compound & space group & case & theory & remark & result & expt. \\
\hline
Ga3InN4 & P3m1, no. 156 & -0.8% strain applied along the [0001] axis & PBE & - & average transverse strain 0.180 % & - \\
GeMgO2 & P4mm, no. 99 & - & r2SCAN & doubtful: it includes the strain energy of another functional's geometry & formation energy from the elements -1.75 eV atom⁻¹ & - \\
MgO2Zn & Pmc21, no. 26 & -0.8% strain applied along the [100] axis & PBEsol & - & energy relative to the unstrained structure 0.315 meV atom⁻¹; uniaxial stress (tension positive) -0.994 GPa & - \\
MoS4W & - & 2D form, uniaxially strained by +3.2% along a shortest lattice vector, transverse dimensions unchanged & revPBE & - & electron affinity 4.36 eV & - \\
BN4Sc3 & Pm, no. 6 & under 9 GPa pressure & PBEsol & - & a 4.507 Å; unit cell dimension b 3.446 Å; lattice constant c 11.52 Å; crystal density 3.743 g/cm³; average nearest-neighbour interatomic distance 1.819 Å; d_min(B–first shell) 1.428 Å & - \\
Ge5Na & P-421m, no. 113 & -1% strain applied along the [110] axis & r2SCAN+rVV10 & - & calculated band gap 0.00 eV & - \\
CuTi & Pm-3m, no. 221 & with the lattice vectors of CuZr & RPBE & - & avg. Fermi velocity vF 2.942 10⁵ m/s; largest local magnetic moment (spin contribution) 0.869 μ_B & - \\
C2NbSi2Sn & Imm2, no. 44 & under 3 GPa pressure & PBEsol & - & density of states within about 0.2 eV of the Fermi energy 0.431 states/eV per atom & - \\
A15 SiV3 & - & under 12 GPa pressure & PBEsol & - & V/N 11.9 Å³ per atom & SiV3 (Pm-3n) at ambient pressure: volume 13.15 Å³/atom (diffraction) \\
HfZrTi2S8 & P2/m & on the lattice of HfZrTi2Se8 & HSEsol & - & calculated band gap 1.32 eV & - \\
MoNbS3Se & P3m1, no. 156 & under 1 GPa pressure & PBE+D3(BJ) & - & density of states within about 0.2 eV of the Fermi energy 0.462 states/eV per atom & - \\
AlCuRu & F-43m, no. 216 & - & LDA & without LO-TO splitting & maximum zone-center phonon frequency (no LO-TO splitting) 287 1/cm & - \\
Al2As6GaIn5Sb2 & Pm, no. 6 & with the lattice vectors of In5GaAl2P6Sb2 & rSCAN & - & calculated band gap 0.00 eV & - \\
O5SbTa & Pm, no. 6 & (001)-plane biaxial strain: -1.5% & PBEsol & - & largest Ta–ligand distance in the first coordination shell 2.212 Å; strain perpendicular to the (001) plane 0.581 % & - \\
Al2BaO6Zr & R32, no. 155 & - & LDA & - & calculated band gap 3.05 eV & - \\
MgTm & Pm-3m, no. 221 & - & PW91 & - & net magnetic moment μ 0.61 Bohr magnetons per atom & - \\
MoO6W & Pm, no. 6 & +3.6% (001) biaxial strain, out-of-plane dimension fixed & optB88-vdW & doubtful & hole effective mass mh* harmonically averaged over directions 2.023 m_0 & - \\
CoAgAl2 & P4/mmm & -2.4% biaxial strain in the (001) plane & PBE & - & density of states within about 0.2 eV of the Fermi energy 0.356 states/eV per atom; spin polarization near the Fermi level 26.17 %; largest local magnetic moment (spin contribution) 0.441 μ_B & - \\
Heusler TaRu2Al & Fm-3m & - & PBE & - & formation energy from the elements -0.71 eV atom⁻¹ & - \\
Ga2SeS & P3m1 & -3% biaxial strain in the (0001) plane & r2SCAN+rVV10 & - & calculated direct gap Eg,dir 2.293 eV & - \\
AlFe3O6 & R3, no. 146 & - & PBE & doubtful & electron band mass 3.78 m_0 & - \\
Pb2ZrTiO6 & I4mm & +0.8% uniaxial strain along [001] & PET-MAD-S 1.6+D3(BJ) (machine-learned potential) & - & V/N 13.4 Å³ per atom & - \\
AlB2Mn2 MAB phase & Cmmm, no. 65 & -0.5% strain applied along the [100] axis & PBE & - & net magnetic moment μ 0.15 Bohr magnetons per atom & - \\
Ag2AlAsPt2 & P4mm, no. 99 & (100)-plane biaxial strain: -1% & PET-OMat-S (machine-learned potential) & - & V/N 17.6 Å³ per atom & - \\